Within DFT-PBEsol, AgCuIn2Te4 in I-42m, tetragonal is found to have an atomic volume of 31.3 Å³/atom.
Pb2TiSnO6 in P4/mmm, tetragonal was studied in SevenNet-l3i5+D3(BJ) (machine-learned potential), where its atomic volume equals 13.0 Å³/atom.
Within MACE-MPA-0 (machine-learned potential), Ca3EuGe2As4 in Cm is found to have an atomic volume of 25.0 Å³/atom.
orthorhombic NiGe in Pnma was studied in PET-OMat-S (machine-learned potential), where its atomic volume equals 13.6 Å³/atom. Experimentally, NiGe (Pnma) has a volume of 13.40 Å³/atom (diffraction).
Ti3VRu2Si4 in Amm2, orthorhombic was studied in DFT-r2SCAN, where its atomic volume equals 14.3 Å³/atom.
Within MACE-MPA-0+D3(BJ) (machine-learned potential), Na2ScSbS4 in P2/m, monoclinic is found to have an atomic volume of 20.8 Å³/atom.
Sc4SnC2Se in P-6m2 was studied in DFT-r2SCAN, where its atomic volume equals 17.4 Å³/atom.
Within DFT-PBEsol, PuIr2Si2 in P4/nmm (remark: not the ground state) is found to have an atomic volume of 16.4 Å³/atom.
Within GAM, NbIr3Si2 in P4/mmm, tetragonal is found to have an atomic volume of 13.8 Å³/atom.
ordered Ga0.6Al0.4As in C2/m, monoclinic was studied in DFT-r2SCAN, where its atomic volume equals 18.7 Å³/atom.
Co2Pt2Cu5 in Imm2 was studied in DFT-r2SCAN, where its atomic volume equals 12.4 Å³/atom.
CuNiV2O7 in Cc, monoclinic was studied in r2SCAN+rVV10, where its atomic volume equals 13.0 Å³/atom.